Na2FeF5 [C2/c] was studied in r²SCAN, where its largest local spin magnetic moment μ_spin equals 4.280 Bohr magnetons.
thortveitite-type manganese pyrovanadate (+2.4% uniaxial strain along [010]) was studied in PBE0, where its largest local spin magnetic moment μ_spin equals 4.485 Bohr magnetons. Experimentally, unstrained Mn2V2O7 (alpha, triclinic, P-1) has an ordered moment of 5.19 μB (single crystal, for Mn, 4 K, single-crystal neutron diffraction refinement).
cesium nickel chloride [No. 194] (-1.2% uniaxial strain along [0001]) was studied in vdW-DF-cx, where its largest local spin magnetic moment μ_spin equals 1.419 Bohr magnetons, its E_strained − E_unstrained equals 0.673 meV/atom and its uniaxial stress σ (positive in tension) equals -0.678 GPa. Measurements on unstrained CsNiCl3 (P63/mmc) find an ordered moment of 1.1 μB (for Ni, neutron diffraction).
MgCr4O8 [No. 216] (spins alternating (001) planes) was studied in PBE, where its largest local spin magnetic moment μ_spin equals 1.954 Bohr magnetons.
A sheet of GeCrTe3 (+0.8% biaxial strain in its plane) was studied in rSCAN, where its largest local spin magnetic moment μ_spin equals 3.245 Bohr magnetons.
Within PBEsol, CuZnSn4O10 [No. 38] is found to have a largest local spin magnetic moment μ_spin of 0.601 Bohr magnetons.
TlCoAsO4 [No. 15] was studied in PBE+U, where its largest local spin magnetic moment μ_spin equals 2.690 Bohr magnetons.
Nb3Fe2Ga6 [No. 59] was studied in PBE, where its largest local spin magnetic moment μ_spin equals 2.060 Bohr magnetons.
Within PBEsol, MoCrSi2 [No. 4] (-2.4% biaxial strain in the (001) plane) (remark: doubtful) is found to have a largest local spin magnetic moment μ_spin of 0.000 Bohr magnetons.
Within PBE, LiMnAs [P4/nmm] (+1% biaxial strain in the (001) plane) is found to have a largest local spin magnetic moment μ_spin of 3.967 Bohr magnetons. Measurements on unstrained LiMnAs (tetragonal, antiferromagnetic, P4/nmm) find an ordered moment of 3.72 μB (for Mn, 1.6 K, neutron powder diffraction).
Within PBEsol, MnBO3 [No. 148] is found to have a largest local spin magnetic moment μ_spin of 3.844 Bohr magnetons.
Within TPSS, LiCrAsI [No. 156] is found to have a largest local spin magnetic moment μ_spin of 3.081 Bohr magnetons.